DFT results

## trigonal AuIn2Pd2 [P3m1, trigonal]
GGA-PBEsol results
calculated density: 11.27 g/cm^3
mean NN distance: 2.666 angstrom
lattice constant a: 4.458 angstrom
c: 5.471 angstrom
mean bond length between the Pd site and its 11 nearest neighbours: 2.828 angstrom

## monoclinic CoNiRu2Si8 [Cm, monoclinic], ε = +2% along [010], all other strain components zero
GGA-PBEsol results
mean NN distance: 2.325 angstrom
shortest Si nearest-neighbour distance: 2.265 angstrom
longest Si bond length in the first coordination shell: 2.871 angstrom

## trigonal C3Ge5 [P3m1, trigonal]
PET-OMat-S (machine-learned potential) results
compression modulus: 108 GPa

## rhombohedral AlInN2 [R3m, rhombohedral], +0.8% uniaxial strain parallel to [0001]
PBE+D3 results
average volume per atom: 13.2 Å³/atom

## Y2TaNbO8 [C2], +1.5% uniaxial strain along [001]
MACE-MPA-0 (machine-learned potential) results
strain energy: 1.922 meV atom⁻¹
uniaxial stress σ (positive in tension): 3.181 GPa

## monoclinic Ba3Fe2Ge4O14 [C2, monoclinic]
PBE+U results
maximum local spin moment: 4.280 μB

## aluminum nitride, +1.6% (10-10) biaxial strain, out-of-plane dimension fixed
HSEsol results
calculated minimum vertical band gap: 5.540 eV
experimental value: unstrained AlN (P63mc): band gap 6.28 eV

## VW2MoSe8 [P3m1]
PBE+D3(BJ) results
near-Fermi-level density of states (DOS, window half-width ≈ 0.4 eV): 0.175 states/eV per atom
spin polarisation in the vicinity of the Fermi level: -21.80 %
maximum local spin moment: 0.825 μB

## Tl2CrMnCl6 [P4/mmm]
RPBE results
near-Fermi-level density of states (DOS, window half-width ≈ 0.2 eV): 0.092 states/eV per atom
spin polarisation in the vicinity of the Fermi level: 99.12 %
maximum local spin moment: 4.445 μB

## hexagonal tungsten trisulfide [P6/mmm, hexagonal]
MACE-MPA-0 (machine-learned potential) results
remark: doubtful: it includes the strain energy of another functional's geometry
total energy with respect to the P4/ncc structure: 109.8 meV atom⁻¹

## cubic Al4N3P [P-43m, cubic]
optB86b-vdW results
Vickers hardness (empirical model): 12.81 GPa
longitudinal sound velocity v_l (polycrystalline): 9.502 km/s
transverse elastic wave velocity in the polycrystal: 5.362 km/s
Debye temperature (elastic): 760.5 K

## monoclinic GeN2OSi [Cm, monoclinic], biaxially strained by -1.5% in the (001) plane
GGA-PBEsol results
effective mass of electrons: 0.45 m0

## NbC [Fm-3m], on the lattice of VC
PET-OMAD-S (machine-learned potential) results
compression modulus: 763 GPa
experimental value: unstrained NbC (NaCl type, Fm-3m): bulk modulus 311 GPa

## MnP-type tungsten phosphide [Pnma, orthorhombic], -0.5% uniaxial strain parallel to [100]
GGA-PBE results
longest W bond length in the first coordination shell: 2.560 angstrom
average Poisson strain: 0.143 %

## hexagonal MoNbTe4 [P-6m2, hexagonal]
rev-vdW-DF2 results
calculated density: 7.481 g/cm^3
mean NN distance: 2.768 angstrom
lattice constant a: 3.603 angstrom
c: 13.80 angstrom
mean bond length between the Nb site and its 6 nearest neighbours: 2.793 angstrom

## cubic mercury(I) oxide [Pn-3m, cubic], at the lattice parameters of Ag2O
GGA-PBEsol results
near-Fermi-level density of states (DOS, window half-width ≈ 0.2 eV): 0.394 states/eV per atom

## trigonal AlGaInSb3 [P3m1, trigonal]
GGA-PBE results
average volume per atom: 32.0 Å³/atom

## GaInSSe, ultrathin sheet
MS2 results
calculated bandgap: 2.03 eV

## cubic CuHf3 [Pm-3m, cubic]
GGA-PBEsol results
enthalpy of formation: 0.07 eV per atom

## tetragonal KO6Si2Y [P4/mmm, tetragonal], external pressure of 4 GPa
HSE06@PBE results
calculated bandgap: 5.74 eV

## tetragonal Cd2CoGa3Ho [P-4m2, tetragonal]
GGA-PBE results
lattice constant a: 4.364 angstrom
c: 7.176 angstrom
calculated density: 7.994 g/cm^3
mean NN distance: 2.716 angstrom
shortest Cd nearest-neighbour distance: 2.615 angstrom
longest Cd bond length in the first coordination shell: 3.088 angstrom

## rhombohedral AsSbSeTe2 [R3m, rhombohedral]
HSE results
remark: doubtful: the step to a band edge, which was taken from another method's bands, may not hold here
calculated minimum vertical band gap: 0.358 eV

## PtSSe, sheet
GGA-PBEsol results
remark: doubtful
effective mass of electrons: 0.42 m0

## MoGa4 [Immm]
GGA-PBE results
lattice constant a: 3.948 angstrom
length of lattice vector b: 6.001 angstrom
c: 7.501 angstrom
calculated density: 7.004 g/cm^3
mean NN distance: 2.486 angstrom

## trigonal ReSTe [P-3m1, trigonal]
PBE+D3(BJ) results
frequency of the lowest Γ-point optical mode (negative values denote imaginary frequencies): 15.59 1/cm

## monoclinic LuO7ScSi2 [C2, monoclinic]
optB88-vdW results
direction-averaged hole mass m_h (harmonic mean): 2.646 m0

## monoclinic Pt4Se7Te [Cm, monoclinic]
rev-vdW-DF2 results
average volume per atom: 21.2 Å³/atom

## rhombohedral BHfNTi [R3m, rhombohedral], biaxially strained by -0.5% in the (0001) plane
GGA-PBE results
near-Fermi-level density of states (DOS, window half-width ≈ 0.2 eV): 0.222 states/eV per atom
mean Fermi speed: 4.205 10⁵ m/s
strain energy: 0.830 meV atom⁻¹
mean in-plane stress (negative in compression): -2.180 GPa

## CaCrO4 [I41/amd], +0.75% biaxial strain in the (001) plane
GGA-PBE results
lattice constant a: 7.392 angstrom
c: 6.291 angstrom
calculated density: 3.015 g/cm^3
mean NN distance: 1.789 angstrom
shortest Cr nearest-neighbour distance: 1.658 angstrom
longest Cr bond length in the first coordination shell: 1.658 angstrom
experimental value: unstrained CaCrO4 (I41/amd): density 3.12 g/cm³; unstrained CaCrO4 (tetragonal, I41/amd): a = 7.265 Å

## tetragonal sulfur diiodide [P4_2/mnm, tetragonal]
r²SCAN+D3(BJ) results
remark: doubtful
effective mass of electrons: 0.44 m0

## rhombohedral yttrium orthoaluminate [R3m, rhombohedral]
GGA-PBE results
calculated minimum vertical band gap: 4.061 eV

## wurtzite indium arsenide [P6_3mc, hexagonal]
GGA-PBE results
remark: without LO-TO splitting
ω_max(Γ): 203 1/cm
experimental value: InAs (P63mc): highest zone-centre phonon 217.2 cm⁻¹ (nanostructure, 78 K, Raman scattering)